{"compound": "ZnSnN₂ (zinc tin nitride)", "space_group": "P6̄m2, no. 187", "system": "(112̄0) facet, film 5.4 angstroms in thickness", "method": "DFT (LDA)", "WF [eV]": 4.84, "lab value": "ZnSnN2 (Pna21): work function = 4.04 eV (film, (001) face, UPS)"}
{"compound": "arsenopyrite iron sulfarsenide", "system": "(001) facet, film 10.5 angstroms in thickness", "method": "rVV10", "remark": "doubtful", "WF [eV]": 4.91}
{"compound": "NbB₂ (niobium diboride)", "system": "(112̄0)-oriented film, film thickness ~9 Å", "method": "optB86b-vdW", "WF [eV]": 4.87}
{"compound": "NbNiSi", "space_group": "F4̄3m, no. 216", "system": "(110) facet, film 4.0 angstroms in thickness", "method": "DFT-PBEsol", "WF [eV]": 4.40}
{"compound": "NiHg₂CdPb₂", "space_group": "R3̄m, no. 166", "system": "(112̄0) facet, film 7.0 angstroms in thickness", "method": "DFT-PBE", "WF [eV]": 3.60}
{"compound": "1T-platinum diselenide", "system": "two-dimensional crystal, layer count 5", "method": "DFT (LDA)", "WF [eV]": 5.06}
{"compound": "AgCrTe₂", "space_group": "P3̄m1, no. 164", "system": "(112̄0) facet, film 4.2 angstroms in thickness", "method": "DFT-PBEsol", "WF [eV]": 4.76}
{"compound": "alpha-strontium disilicide", "system": "(001) facet, film 6.5 angstroms in thickness", "method": "BLYP+D3(BJ)", "WF [eV]": 2.66}
{"compound": "WTiO₄", "space_group": "I4̄m2, no. 119", "system": "(100) facet, film 5.9 angstroms in thickness", "method": "DFT (LDA)", "WF [eV]": 4.62}
{"compound": "HfVSe₄", "space_group": "C2/m, no. 12", "system": "two-dimensional crystal, thickness 1 layer", "method": "rev-vdW-DF2", "WF [eV]": 5.57}
{"compound": "NaGa₄", "system": "(100)-oriented film, ~8 Å thick, outermost Ga replaced by Si", "method": "DFT-PBEsol", "WF [eV]": 3.42}
{"compound": "HfVN₂", "space_group": "P6̄m2, no. 187", "system": "(112̄0) facet, film 5.9 angstroms in thickness", "method": "DFT-PBE", "WF [eV]": 3.70}